First-principles data

| crystal | space group | system | method | volume [Å³/atom] | experiment |
|---|---|---|---|---|---|
| RbTlIn2Cl4 | P2/m | - | vdW-DF2 | 36.4 | - |
| InBAl6N8 | P3m1 | - | PBEsol | 10.5 | - |
| tetragonal GeS2 | I-42d | - | r²SCAN+rVV10 | 23.2 | volume = 22.88 Å³/atom (diffraction) |
| TiNiCu | I4mm | - | PBEsol | 12.4 | - |
| Ga4PAs2Sb | I-4 | -3% uniaxial strain along [110] | r²SCAN | 23.1 | - |
| Hf3ZrTi2Au3Cu3 | Cmm2 | - | HSE06 | 17.4 | - |
| LiAgS | F-43m | - | PBEsol | 17.1 | - |
| Pd2InF8 | C2/m | +1% uniaxial strain along [010] | PBEsol | 13.9 | - |
| RhAsTe | P213 | - | TM | 19.4 | - |
| MgCuP | P4/nmm | - | OFR2 | 14.8 | - |
| Zr2AgAl | I4/mmm | - | PET-MAD-S 1.6 (machine-learned potential) | 19.4 | - |
| Ag2B2Te3Se | C2 | - | PBEsol | 22.0 | - |
| K3Ta2PO9 | P-3m1 | - | r²SCAN | 11.2 | - |
| GaBNP | P3m1 | at 2 GPa | PBEsol | 11.6 | - |
| HgSnBiSb | I212121 | - | HISS | 35.6 | - |
| Mg4SSe2Te | Pmm2 | - | LDA | 26.1 | - |